Simulation summary

PBEsol predicts that Cu2AlBS4 (I-4, No. 82) (-0.8% biaxial strain in the (001) plane) has a theoretical energy gap of 1.9 eV.

r²SCAN+D3(BJ) predicts that InGaZnO4 (R3m) has a V/N of 12 Å3/atom.

LAK predicts that MgHg4STe4 (Imm2, No. 44) (remark: doubtful: it includes the strain energy of another functional's geometry) has a ΔEf of -0.2 eV/atom.

HLE16 gives MoO3 (P63, No. 173) (+2.4% biaxial strain in the (10-10) plane, other dimensions held) a theoretical energy gap of 2.2 eV. Experimentally, unstrained MoO3 (orthorhombic alpha-MoO3, Pnma) has a band gap of 3.2 eV.

PBEsol gives CsSnCl2Br (Cm) a V/N of 36 Å3/atom.

HSE06 predicts that GaAl3AsSb3 (R3m, No. 160) has a theoretical min. direct gap of 0.877 eV.

PET-OMAD-S (machine-learned potential) predicts that SrCaAl2Si2O8F2 (C2) (-1.5% biaxial strain in the (010) plane) has a V/N of 11 Å3/atom.

r²SCAN predicts that InGa5P3Sb3 (P3m1) (-2% biaxial strain in the (11-20) plane) has a strain energy Es of 8.868 meV atom⁻¹ and an average in-plane stress (tensile positive) of -2.837 GPa.

PBEsol gives NaCuHgSiSSe3 (P1, No. 1) a ΔEf of -0.5 eV/atom.

r²SCAN predicts that Pt4SeS3 (I-42m) has an ω_max(Γ) of the simulation cell of 442.3 1/cm and an alloy formation enthalpy from the P42/mmc parent compounds PtS and PtSe of 16.22 meV atom⁻¹.

WC gives Pb2HgSnS4 (Pmm2, No. 25) a D(E) averaged from about 0.2 eV below to about 0.2 eV above EF of 0.130 states/eV per atom.

PBEsol predicts that Zn2SeS (R3m, No. 160) has a ρ_calc of 5.767 g/cm3, a mean nearest-neighbor separation of 2.558 angstrom, a unit-cell edge length a of 3.603 angstrom, a c of 18.58 angstrom and a mean distance between the zinc site and the 6 closest atoms of 2.594 angstrom.

PBEsol predicts that ScRh3 (P63/mmc) has an electron-phonon resistivity at 300 K of 16 μΩ·cm.

SevenNet-l3i5 (machine-learned potential) predicts that RbAgTe (P63/mmc, No. 194) has a c44 of 8.27 GPa, an isotropic Poisson ratio (VRH) of 0.272, a longitudinal sound velocity vl (polycrystalline) of 2.744 km/s, a shear sound speed (polycrystalline) of 1.535 km/s and a ΘD (elastic) of 154.4 K.

PET-MAD-S 1.6 (machine-learned potential) gives Mg2AgZn3 (R-3m, No. 166) a V/N of 17 Å3/atom.

PBEsol predicts that YScIn6 (P4/mmm) has a ΔEf of -0.4 eV/atom.

mBEEF predicts that Sr2Zn3 (Immm, No. 71) has a D(E) averaged from about 0.2 eV below to about 0.2 eV above EF of 0.555 states/eV per atom.

r²SCAN+rVV10 predicts that La5Ag (P4/mmm, No. 123) (+3% biaxial strain in the (110) plane) has a V/N of 33 Å3/atom.

PBEsol predicts that HfAgZn2 (Fm-3m) has a softest optical mode frequency at q = 0 (negative if unstable) of 114.8 1/cm.

r²SCAN predicts that CsZnP (P-6m2, No. 187) has a theoretical min. direct gap of 1.195 eV.

PBEsol predicts that K2CO3 (P63/mcm, No. 193) has a V/N of 15 Å3/atom. Experiment gives K2CO3 (P21/c) a volume of 15.71 Å³/atom (diffraction).

OFR2 gives NbHfAl (Imma) a V/N of 19 Å3/atom.

RPA@r²SCAN gives TePBr (P3m1, No. 156) a ΔEf of -0.1 eV/atom.

r²SCAN+D3(BJ) gives 3R-TaS2 (-3% uniaxial strain along [0001]) (remark: without LO-TO splitting) a highest phonon wavenumber at q = 0 (without LO–TO splitting) of 413 1/cm. Experimentally, unstrained TaS2 (2H, P63/mmc) has a highest zone-centre phonon of 400 cm⁻¹ (Raman spectroscopy).